DFT results

PBE0@PBE gives altaite (lead telluride) (+2.4% uniaxial strain along [001]) a computed band gap of 1.61 eV. In experiments on unstrained PbTe (cubic, Fm-3m), the band gap is 0.29 eV (300 K).

r2SCAN predicts that a 2D slab of CdPSe$_3$ (+2% biaxial strain in its plane) (remark: doubtful) has a computed band gap of 1.60 eV.

HSE06@PBE gives GeSi$_3$O$_8$ (C2/m, monoclinic) a computed band gap of 5.92 eV.

GW (G0W0 from PBE) predicts that WSSe (P-3m1) (+1.5% uniaxial strain along [11-20], other dimensions held) has a computed band gap of 1.13 eV. Experimentally, WSSe (P3m1) has an optical gap of 1.89 eV (film, 1 layer, 4 K, reflectance contrast and photoluminescence).

HSE06@PBE predicts that Sn$_2$ZnO$_3$ (C2/m, monoclinic) has a computed band gap of 1.97 eV.

GW (G0W0 from PBE) predicts that RuTeSe (Pmn2$_1$, orthorhombic) has a computed band gap of 0.90 eV.

PBE gives CsGaOSe (Pmm2, orthorhombic) a computed band gap of 0.00 eV.

GW (G0W0 from PBE) gives InGaAlP$_3$ (Cm, monoclinic) (at 4 GPa) a computed band gap of 2.13 eV.